Calculated properties

Within r²SCAN+U, MnV4O5 (R-3m) is found to have a shear modulus of 94 GPa and an E-modulus of 240 GPa.
Within r2SCAN meta-GGA, cubic La3Re3O11 (#201) is found to have a shear modulus of 82 GPa and an E-modulus of 211 GPa.
Within r2SCAN meta-GGA, trigonal Ti2WCo9 (#164) is found to have a shear modulus of 87 GPa and an E-modulus of 232 GPa.
monoclinic Li12Zn7CrSi4O24 (#6) was studied in r2SCAN meta-GGA, where its shear modulus equals 43 GPa and its E-modulus equals 112 GPa.
Within r²SCAN+U, orthorhombic NiInO3 (#63) is found to have a shear modulus of 71 GPa and an E-modulus of 188 GPa.
rhombohedral Mg2Hf3Ta2N8H2 (#166) was studied in r2SCAN meta-GGA, where its shear modulus equals 94 GPa and its E-modulus equals 224 GPa.
rhombohedral magnesium silicofluoride (#148) was studied in r²SCAN+rVV10, where its shear modulus equals 48 GPa and its E-modulus equals 102 GPa.
Within r2SCAN meta-GGA, tetragonal Li2MnN2 (#137) is found to have a shear modulus of 49 GPa and an E-modulus of 127 GPa.
Within r²SCAN+rVV10, Mg5As2Te2 (P-3m1) is found to have a shear modulus of 10 GPa and an E-modulus of 26 GPa.
tetragonal BaHgO2 (#140) was studied in r2SCAN meta-GGA, where its shear modulus equals 19 GPa and its E-modulus equals 52 GPa.
Fe4N (P-4m2) was studied in r2SCAN meta-GGA, where its shear modulus equals 45 GPa and its E-modulus equals 124 GPa. In the lab, Fe4N (Pm-3m) shows a Young's modulus of 159 GPa (powder, nanoindentation).
monoclinic NaSbSe2 (#15) was studied in r²SCAN+rVV10, where its shear modulus equals 16 GPa and its E-modulus equals 40 GPa.
Within DFT (PBEsol), tetragonal Sc2WCoOs4B2 (#127) is found to have a shear modulus of 146 GPa and an E-modulus of 374 GPa.
Within r2SCAN meta-GGA, hexagonal FeRu3 (#194) is found to have a shear modulus of 146 GPa and an E-modulus of 370 GPa.
tetragonal MnCo2As (#129) was studied in r2SCAN meta-GGA, where its shear modulus equals 54 GPa and its E-modulus equals 139 GPa.
tetragonal Ba2Fe3IrAs4 (#129) was studied in r2SCAN meta-GGA, where its shear modulus equals 32 GPa and its E-modulus equals 82 GPa.